Compound & Space group & Case & experiment & Method & Atomic volume [Å³/atom] \\
\hline
Pd$_6$PH$_2$ & #51 & - & - & r2SCAN meta-GGA & 12.2 \\
CsScIBr$_3$ & #14 & - & - & HSE06 hybrid DFT & 43.9 \\
Na$_3$Nb$_3$MoTe$_8$ & #194 & - & - & r²SCAN+rVV10 & 26.0 \\
TbCrO$_4$ & #141 & - & volume = 13.48 Å³/atom (diffraction) & r²SCAN+rVV10 & 13.2 \\
CdBe$_4$Te$_5$ & #28 & no spin & - & r²SCAN+rVV10 & 24.6 \\
Hf$_6$VN$_7$ & #148 & - & - & r2SCAN meta-GGA & 11.4 \\
ZnBe$_2$S$_3$ & #119 & - & - & HSE06 hybrid DFT & 16.1 \\
Mo$_5$P$_4$Te$_2$ & #160 & - & - & r²SCAN+D4 & 17.1 \\
La2ZrTiO4N2 & P21 & - & - & r2SCAN meta-GGA & 13.3 \\
MgAlNOF$_6$ & #74 & - & - & HSE06+D3 & 12.3 \\
RhGa$_6$ & #15 & - & - & r2SCAN meta-GGA & 16.8 \\
KNa$_3$Li$_2$AlAs$_3$ & #2 & - & - & r2SCAN meta-GGA & 22.9 \\
YbZrSb & P4/nmm & - & - & r2SCAN meta-GGA & 26.0 \\
AgZn2GaSe4 & I-42m & - & - & r2SCAN meta-GGA & 23.8 \\
CuInP4 & F222 & - & - & r2SCAN meta-GGA & 19.5 \\
AgCuInGaTe4 & I-4 & - & - & r²SCAN+rVV10 & 30.0 \\
NaCa2Nb3N6 & C2/m & - & - & r2SCAN meta-GGA & 12.0 \\
cubic In$_2$Ge$_2$O$_7$ & - & - & In2Ge2O7 (C2/m): volume = 12.54 Å³/atom (diffraction) & HSE06 hybrid DFT & 10.4 \\
VO$_2$ & #60 & - & VO2 (P21/c): volume = 9.79 Å³/atom (diffraction) & r2SCAN meta-GGA & 9.7 \\
MgMoO$_4$ & #11 & - & MgMoO4 (C2/m): volume = 13.23 Å³/atom (293 K, diffraction) & r²SCAN+U & 13.2 \\
ScGeSe$_3$ & #162 & - & - & r²SCAN+rVV10 & 25.0 \\
Ni$_3$Ge$_2$ & #62 & - & - & r2SCAN meta-GGA & 12.5 \\
Cs2LiTaO4 & Cmc21 & - & - & r2SCAN meta-GGA & 20.5 \\
Sc$_6$OsCu$_5$ & #71 & - & - & r2SCAN meta-GGA & 16.9 \\